Computed values

VPt14Zn (P4/mmm), Au substituting for Pt (site 1 of 5), 1 in 28 by PBEsol => density of states within about 0.4 eV of the Fermi energy 0.999 states/eV per atom
CaMgNbN3 (C2) by SevenNet-0 (machine-learned potential) => E_f -1.04 eV atom⁻¹
LiAgPbMnCl6 (R3, rhombohedral) by r2SCAN => longitudinal acoustic velocity (polycrystalline average) 3.313 km s⁻¹, polycrystalline shear wave velocity 1.641 km s⁻¹, Debye temperature Θ_D from the average sound velocity 187.4 K
Cs3La3TeS5 (Cm, monoclinic) by HSE06 => mixing enthalpy with respect to R-3m CsLaS2 and R-3m CsLaTe2 16.29 meV/atom
FeNi2 (I4/mmm, tetragonal) by PET-OMat-S (machine-learned potential) => average volume per atom 11.0 A^3/atom
Cs2AlH5 (P4/mmm, tetragonal) by PBEsol => c44 21.01 GPa, maximum phonon frequency at Γ (simulation cell) 1469 1/cm, Poisson's ratio (Voigt–Reuss–Hill average) 0.187, longitudinal acoustic velocity (polycrystalline average) 3.528 km s⁻¹, polycrystalline shear wave velocity 2.190 km s⁻¹, Debye temperature Θ_D from the average sound velocity 270.1 K
MgPdGa (I4mm, tetragonal) by MACE-MPA-0 (machine-learned potential) => lowest ω_opt(Γ) (< 0 if imaginary) 130.4 1/cm
InGaAlP3 (Cc, monoclinic), (010) surface plane, 5.9 Å thick by WC => electron affinity 4.51 eV
CuInHfO4 (Pmc21, orthorhombic), neutral O vacancy (next to 2 Cu and 1 Hf), supercell size: 28 atoms, reference: pure elements by HSE06 (remark: doubtful: it includes the strain energy of another functional's geometry) => E_form 3.43 eV
CaCo4Sn6 (I-42m, tetragonal), (001) surface plane, 4.6 Å thick by r2SCAN => workfunction 4.65 eV
Cd3Zn2S3Se2 (Imm2, orthorhombic), (100) surface plane, 6.0 Å thick by r2SCAN+rVV10 => electron affinity 3.92 eV
Y6AsN2S2 (C2/m), (110) surface, 10.6 Å film by LDA => density of states within about 0.2 eV of the Fermi energy 0.514 states/eV per atom
SrRuGe3 (P63/mmc), neutral Ge vacancy, 30-atom cell, from the pure elements by HSE06 (remark: doubtful: it includes the strain energy of another functional's geometry) => E_form 1.94 eV
Hf3NbMo2N6 (R3), neutral N vacancy (site 1 of 2), 48-atom cell, from the pure elements by r2SCAN => E_form 3.69 eV
Ca2RhPt3Sn4 (P-4m2, tetragonal), neutral Sn vacancy (site 1 of 3), supercell size: 30 atoms, reference: pure elements by HSE06 (remark: doubtful: it includes the strain energy of another functional's geometry) => E_form 1.76 eV
Cu2InAlTe4 (I-42m, tetragonal), (100) surface plane, 6.1 Å thick by PET-OMAD-S (machine-learned potential) => surface energy 0.54 J/m²
HfZr3Se6Te2 (P3m1, trigonal) by rVV10 => density of states within about 0.4 eV of the Fermi energy 0.262 states/eV per atom
NaLiZnTe2 (P3m1), Hg substituting for Na, 1 in 9 by PBEsol (remark: doubtful) => total spin magnetic moment of the cell 0.499 μ_B, maximum spin magnetic moment on a single atom 0.134 μ_B
CdMnBr4 (R-3m, rhombohedral), neutral Br vacancy (next to 3 Cd), calculated in a cell of 24 atoms by r2SCAN+rVV10 (remark: doubtful: the moment doesn't fit the electron count, so bands are partly filled on this k-mesh) => total spin magnetic moment of the cell 20.78 μ_B, maximum spin magnetic moment on a single atom 4.528 μ_B
W2S3Te (R3m) by rev-vdW-DF2 => average volume per atom 19.7 A^3/atom
sodium tetrathioarsenate (Pmn21, orthorhombic) by LDA => computed energy band gap 2.12 eV
Ru4Ir5 (I4/mmm, tetragonal), (110) surface plane, 11.4 Å thick by PBEsol => surface energy 3.66 J/m²
LiGaPb2O6 (P-31m, trigonal), (10-10) surface plane, 4.7 Å thick by PBEsol => electron affinity 5.71 eV
2H-CuAlO2 (P63/mmc), (10-10) surface, 4.9 Å film by rigid-ion Morse (force field) => surface energy 1.11 J/m²
Ni3In (P63/mmc), (0001) surface, 8.3 Å film by PBEsol+DMFT => computed energy band gap 0.00 eV; vs measured: bulk Ni3In (P63/mmc): band gap = 0 eV (a metal, no gap)
NbW, (111)-oriented slab, thickness ~7 Å, Mo replacing the outermost Nb atoms by HSE06 => workfunction 4.27 eV
Mg2ZnO3, (001)-oriented slab, approx. thickness: 13 Å, orientation: {100} (parent cubic basis), substitution: Cu for outermost Zn by BLYP => workfunction 5.19 eV
AgZn4 (I4/m, tetragonal), (110) surface plane, 4.3 Å thick by r2SCAN => surface energy 1.06 J/m²
Ni4CuIn (F-43m), Ag substituting for Ni, 1 in 16 by r2SCAN (remark: not the ground state; doubtful) => density of states within about 0.4 eV of the Fermi energy 0.939 states/eV per atom
ScInGaN3 (C2/m, monoclinic), Sn-on-Ga substitution (site 1 of 2), substitution level 1/4 by mTASK => computed widest gap in the density of states around E_F 2.167 eV, computed gap between the highest occupied and lowest unoccupied levels 0.000 eV
IrCo6Ni5 (Cmmm, orthorhombic), neutral Co vacancy (next to 4 Co, 1 Ir and 7 Ni), supercell size: 36 atoms, reference: pure elements by MACE-MPA-0 (machine-learned potential) => E_form 1.60 eV
CoPt2Ni2 (R3m, rhombohedral) by PBEsol => E_f 0.05 eV atom⁻¹